DFT results

According to DFT-PBE, trigonal CdMgSTe (space group No. 156) (+3% biaxial strain in the (0001) plane) has a volume of 31 Å³/atom. According to PET-OMAD-S+D3(BJ) (machine-learned potential), CsKS (space group F-43m) has a volume of 36 Å³/atom. At the GFN1-xTB (tight binding) level, rock-salt CuBr shows a volume of 20 Å³/atom. In the lab, CuBr (F-43m) shows a volume of 23.09 Å³/atom (diffraction). According to DFT-r2SCAN, monoclinic Pb₃AgAu (space group No. 5) (-1.5% uniaxial strain along [001]) has a volume of 26 Å³/atom. At the PET-OMat-S (machine-learned potential) level, Sn3C2Si (space group Cm) shows a volume of 20 Å³/atom. According to DFT-PBE, rhombohedral CrTiC₂ (space group No. 166) (-3.6% uniaxial strain along [0001]) has a volume of 9 Å³/atom. According to SevenNet-0 (machine-learned potential), cubic SnGd₃C (space group No. 221) has a volume of 24 Å³/atom. At the AM05 level, cubic RbO₄I (space group No. 216) shows a volume of 25 Å³/atom. When RbO4I (I41/a) is measured, the volume is 19.04 Å³/atom (diffraction).